| crystal | space group | method | remark | result | expt. |
|---|---|---|---|---|---|
| Li2NiO2F | C2/m | r2SCAN+U | the crystal is unstable | decomposition energy per O2 released 1.96 eV per molecule | - |
| YBr3 | P63/mmc | r2SCAN+D4 | - | E_f -2.06 eV per atom | YBr3 (R-3): formation enthalpy = -845.6 kJ/mol (298 K, solution calorimetry in 4 N HX) |
| RbGdRu4P4 | P4/mmm | r2SCAN | - | modulus of rigidity (G) 54 GPa; Young's modulus 133 GPa | - |
| Ag2Se | P4212 | HSE06 | - | calculated smallest direct band-gap energy E_g,dir 1.14 eV | Ag2Se (orthorhombic, P212121): band gap = 0.15 eV |
| ZnZrF6 | R-3 | PBE | - | E_f -3.21 eV per atom | - |
| Ni12Fe11TiO32 | R32 | r2SCAN+U | - | E_f -1.55 eV per atom | - |
| NaAuF2 | R-3m | HSE06 | - | E_f -1.78 eV per atom | - |
| PtAu2Br6 | C2/m | r2SCAN+rVV10 | - | E_f -0.18 eV per atom | - |
| Rh4Pt4Sb | I4/mmm | r2SCAN | - | E_f -0.11 eV per atom | - |
| Na2Cd2O3 | C2 | r2SCAN | - | volume per atom 14.6 Å3/atom | - |
| NaCo3O6 | C2/m | r2SCAN+U | - | net magnetization 0.00 μB per atom | - |
| Na2Co5O10 | C2/m | r2SCAN+U | - | D_calc 4.40 g/cm3; formation energy with respect to competing phases 23 meV atom⁻¹ | - |